| formula | space group | case | theory | remark | result | experiment |
|---|---|---|---|---|---|---|
| B12 Pb1 Si1 | P4/mmm | - | PBEsol | doubtful | hole mass (harmonic mean over directions) 0.387 m_e | - |
| RbF (rubidium fluoride) | - | isolated sheet | vdW-DF-cx | doubtful | calculated band gap 5.60 eV | - |
| TiWO5 (titanium tungsten oxide) | Pmn21 | biaxial ε∥ = -1.2%, (001) plane | PBE | - | energy relative to the unstrained cell 3.342 meV/atom; mean in-plane stress, positive in tension -3.111 GPa | - |
| Ni-Mn compound NiMn | P4/mmm | uniaxially strained by +1.5% along [001] | MEAM (force field) | - | energy relative to the unstrained cell 0.924 meV/atom; uniaxial stress, positive in tension 1.713 GPa | - |
| LiNbO3-type ZnGeO3 | R3c | -2% biaxial strain in the (10-10) plane | PBE | - | mean electron effective mass 0.22 m_e | - |
| rutile TiO2 | P42/mnm | biaxial ε∥ = +1.2%, (001) plane | GW (G0W0@PBE) | - | calculated band gap 3.16 eV | unstrained TiO2 (rutile, P42/mnm): band gap = 3.1 eV (bulk) |
| cubic PbTiO3 | Pm-3m | - | r2SCANh | - | calculated band gap 2.62 eV | - |
| Hg3S2Se | P31m | - | Stillinger-Weber (force field) | - | elastic constant C44 20.08 GPa; Poisson's ratio (Hill average) 0.341; longitudinal speed of sound in a polycrystal 3.412 km/s; transverse speed of sound in a polycrystal 1.678 km/s; elastic Debye temperature 189.1 K | - |
| Eu4 Ge1 S8 Si1 | Pmc21 | - | PBE+U | - | lattice constant a 6.658 Å; lattice constant b 12.05 Å; lattice constant c 8.749 Å | - |
| 4H-ZnS | P63mc | - | Stillinger-Weber (force field) | - | energy relative to the R3m structure -0.01 meV/atom | - |
| Cu2InGaO4 | P-3m1 | +1% uniaxial strain along [0001] | PBEsol | - | volume 12.3 Å³/atom | - |
| TiRuO4 (titanium ruthenium oxide) | P-421m | - | r²SCAN | - | density of states within about 0.4 eV of the Fermi level 0.470 states/eV per atom; shear modulus (Hill average) 100.9 GPa; Young's modulus (Hill average) 267.9 GPa; elastic constant C11 325.7 GPa; elastic constant C12 243.5 GPa; elastic constant C13 211.2 GPa | - |
| C2 Nb1 Si2 Sn1 | P3m1 | - | PET-OMat-S (machine-learned potential) | - | lowest optical phonon at the zone centre (negative if imaginary) 49.42 cm⁻¹ | - |
| S1 Se2 Sn4 Te1 | Pmm2 | biaxial ε∥ = +2%, (001) plane | HSEsol | doubtful: the step to a band edge, which was taken from another method's bands, may not hold here | calculated band gap 0.00 eV | - |
| As1 Nb1 P1 Ta1 | Imm2 | biaxial ε∥ = +1.5%, (010) plane | PET-OMat-S (machine-learned potential) | - | energy relative to the unstrained cell 6.037 meV/atom; mean in-plane stress, positive in tension 3.737 GPa | - |
| In2 S1 Se1 | - | isolated sheet, +2.4% in-plane biaxial strain | PBEsol | doubtful | ionization energy 6.16 eV | - |
| Ir-Co compound IrCo2 | C2/m | - | PBE | - | density of states within about 0.2 eV of the Fermi level 1.438 states/eV per atom; spin polarisation near the Fermi level -27.47 %; largest spin moment on one atom 1.699 μB | - |
| Co1 Cu2 O4 Si1 | Pmn21 | - | r²SCAN | - | largest spin moment on one atom 2.620 μB | - |
| HfTiGeSi3 | C2 | - | LDA | - | lattice constant a 4.912 Å; lattice constant b 8.411 Å; lattice constant c 4.990 Å; density 7.085 g/cm³; mean distance to the nearest neighbour 2.581 Å; β of the conventional cell 119.4 ° | - |
| TaN (tantalum nitride) | P63mc | - | HSEsol+SOC | - | calculated band gap 0.00 eV | TaN (ε, hexagonal B35): band gap = 0 eV (a metal, no gap) |
| GaAlP2 | P-4m2 | - | MACE-MPA-0 (machine-learned potential) | - | formation energy -0.53 eV/atom | - |
| Li2AuGe | F-43m | +1.6% uniaxial strain along [001] | PBE | - | volume 15.4 Å³/atom | unstrained Li2AuGe (F-43m): volume = 14.68 Å³/atom (diffraction) |
| MoSSe | - | sheet | r²SCAN | - | calculated band gap 1.84 eV | - |
| rock-salt CsF | - | biaxial ε∥ = +2%, (001) plane | r²SCAN | - | lowest optical phonon at the zone centre (negative if imaginary) 104.0 cm⁻¹ | - |